Computed values

crystal  symmetry  system  method  calculated band gap [eV]  experimental value
hexagonal ZnCdSi  P6̄m2  at a pressure of 4 GPa  SCAN  0.0  -
Ge4OS3  Pm  -  rev-vdW-DF2  0.9  -
monoclinic TaBiBa₂O₆  -  -  PBE  2.5  TaBiBa2O6 (R-3): band gap 3.2 eV (film, 40 nm, optical absorption)
tetragonal Ni₃Pt₂Fe₃  P4mm  uniaxial [110] strain of -4.5%  PBEsol  0.0  -
trigonal Ga₂InYO₆  P3̄m1  -  PBE  2.0  -
hexagonal W₃HfC₂  P6₃/mmc  -  WC  0.0  -
trigonal Al₂GaN₃  P3m1  -  HSE06@PBE  4.3  Al2GaN3 (alloy, P63mc): band gap 4.87 eV (film, optical transmittance and reflectance)
monoclinic SnCdO₃  C2/m  uniaxial [010] strain of +2.4%  HSE06@PBE  2.2  unstrained SnCdO3 (perovskite): band gap 3.0 eV
LaY2NbO7  Cmcm  -  HSE06@PBE  5.0  -
monoclinic PtHfS₄  P2/m  -  GW (G0W0@PBE)  1.4  -
monoclinic AlB₃N₄  C2/m  -  r2SCAN+D3(BJ)  2.3  -
cubic GeTe  Fm3̄m  -  GW (G0W0@PBE)  0.3  GeTe (distorted rock salt, R3m): band gap 0.6 eV
2H-AlP  -  at a pressure of 3 GPa  GW (G0W0@PBE)  2.8  AlP (sphalerite, F-43m) at ambient pressure: band gap 2.5 eV (298 K)
orthorhombic Al₂LuLaO₆  Imm2  -  r2SCAN  5.0  -
3R-WS₂  -  at a pressure of 0.5 GPa  PBE+D3(BJ)  0.9  WS2 (3R, R3m) at ambient pressure: optical gap 2.07 eV
tetragonal MgSn₅O₆  P4mm  +2.25% biaxial (001) strain at constant perpendicular cell length  HSE06@PBE  1.4  -